At the GGA-PBEsol level, CoZrNi₂Si₄ [Pm, No. 6] (on the lattice of CoPtNi2Si4) shows a density of states within about 0.2 eV of the Fermi level of 0.373 states/eV per atom. At the r2SCAN meta-GGA level, IrPtCoAl₃ [P4mm, No. 99] shows a density of states within about 0.2 eV of the Fermi level of 0.337 states/eV per atom. At the r²SCAN+rVV10 level, Hf₄CN₃ [Pm3̄m, No. 221] (+1% biaxial strain in the (001) plane) shows a density of states within about 0.2 eV of the Fermi level of 0.262 states/eV per atom. At the r2SCAN meta-GGA level, La2CoNi7Zn2 [P-6m2] (+2% biaxial strain in the (0001) plane) shows a magnetic moment of 0.20 μB/atom. At the GGA-PBEsol level, Ga₂AlAs₃ [Cm, No. 8] (Cm order with 50% unlike pairs) shows a hole mass (harmonic mean over directions) of 0.121 m_e. According to SevenNet-0 (machine-learned potential), RbNaH₂O₂ [Pm, No. 6] (+2% biaxial strain in the (001) plane) has an energy relative to the unstrained cell of 1.702 meV/atom and a mean in-plane stress, positive in tension of 0.772 GPa. According to GGA-PBEsol, Ni₂PdIn₃ [Cmmm, No. 65] (at 3 GPa) has a density of states within about 0.2 eV of the Fermi level of 0.478 states/eV per atom. When HgTe (F-43m) is measured, the hole mass is 0.5 m_e (density-of-states). At the GGA-PBEsol level, cinnabar-type mercuric telluride shows a hole mass (harmonic mean over directions) of 0.944 m_e. At the HSE06@PBE level, LiCdF₃ [Pm3̄m, No. 221] shows a computed band gap of 4.39 eV. At the HSE06 hybrid DFT level, HfGeO4 [P-4m2] shows a computed smallest direct gap of 2.649 eV. At the GGA-PBE level, Y₂GaAlN₄ [P3m1, No. 156] (at 3 GPa) shows a volume of 14.5 Å³/atom. At the mBJ level, cubic calcium zirconium oxide (remark: doubtful) shows a hole mass (harmonic mean over directions) of 1.528 m_e. In the lab, unstrained AlSb (zincblende, F-43m) shows a band gap of 1.58 eV (300 K). According to B3LYP, wurtzite aluminium antimonide (+1.5% shear strain between [1-100] and [0001]) has a computed band gap of 2.21 eV. At the PBE+D3(BJ) level, MoTiS₃Te [P3m1, No. 156] (remark: doubtful) shows a spin polarisation near the Fermi level of 30.85 %. According to rev-vdW-DF2, ferrous selenide [Cmme, No. 67] has a magnetic moment of 0.00 μB/atom. According to r2SCAN meta-GGA, InGaSe₂ [P6̄m2, No. 187] (remark: doubtful: it includes the strain energy of another functional's geometry) has a formation energy of -0.66 eV/atom. At the LDA (VWN) level, an ultrathin sheet of LaYGeI₂ (-0.75% biaxial strain in its plane) (remark: doubtful: the gap is so narrow that the bands may be inverted) shows a hole mass (harmonic mean over directions) of 0.485 m_e. According to PET-OMAD-S (machine-learned potential), LiAgIn₂S₄ [I4̄, No. 82] (remark: without LO-TO splitting) has a highest zone-center phonon of 359 cm-1. According to GGA-PBE, CsCaBr₂I [Pmma, No. 51] (remark: without LO-TO splitting) has a highest zone-center phonon of 184 cm-1. According to GGA-PBE, Ta2NbCo9 [P4/mmm] (+1.5% uniaxial strain along [110], other dimensions held) has a mean distance to the nearest neighbour of 2.573 Å, a shortest distance from Nb to its first shell of neighbours of 2.573 Å and a longest distance from Nb to its first shell of neighbours of 2.611 Å. According to HSEsol, AuInBr₄ [C2/m, No. 12] has a computed smallest direct gap of 1.560 eV. At the DFT-LDA level, CoAuGa₃ [P3m1, No. 156] shows a computed band gap of 0.00 eV. At the GGA-PBE level, monoclinic zirconium oxide (+0.8% biaxial strain in the (100) plane) shows an electron effective mass of 1.55 m_e. According to GGA-PBEsol, Cd₂Zn₃S₄Se [R3m, No. 160] (remark: without LO-TO splitting) has a highest zone-center phonon of 335 cm-1. At the r²SCAN+rVV10 level, Sr₃MgFe₂O₆ [P4/mmm, No. 123] shows a density of states within about 0.4 eV of the Fermi level of 0.160 states/eV per atom, a spin polarisation near the Fermi level of -55.39 % and a largest spin moment on one atom of 3.234 μB. According to GGA-PBE, YSc3Al2N6 [C2] (+1% biaxial strain in the (001) plane) has a hole mass (harmonic mean over directions) of 0.406 m_e, an energy relative to the unstrained cell of 3.173 meV/atom and a mean in-plane stress, positive in tension of 4.455 GPa. As measured, unstrained C (diamond, Fd-3m) has a smallest direct gap of 7.35 eV. At the HSE06 hybrid DFT level, carbon [Fd3̄m, No. 227] (-1.5% biaxial strain in the (001) plane) shows a computed smallest direct gap of 6.923 eV. According to PET-MAD-S 1.6 (machine-learned potential), TaNbRu2 [I4/mmm] (remark: doubtful: it relaxed to a cell whose proportions differ from the given one's by over 8%) has a formation energy of -0.31 eV/atom. According to GGA-PBEsol, GdTiGe [I4/mmm, No. 139] (-3% biaxial strain in the (001) plane) has a strain normal to the (001) plane of 2.196 %. At the MACE-MPA-0 (machine-learned potential) level, ScInAl₂O₆ [R3, No. 146] shows a volume of 10.3 Å³/atom. According to GGA-PBEsol, RbNbSe₃ [Amm2, No. 38] has a volume of 27.1 Å³/atom. When FeO (Fm-3m) is measured, the ordered moment is 4.03 μB (for Fe, for the composition Fe₀.₉₉O, at 8 K, by neutron diffraction, on a powder). At the DFT-LDA level, B1 ferrous oxide shows a density of states within about 0.2 eV of the Fermi level of 0.674 states/eV per atom, a mean Fermi velocity of 3.103 10⁵ m/s, a spin polarisation near the Fermi level of -94.02 % and a largest spin moment on one atom of 3.420 μB.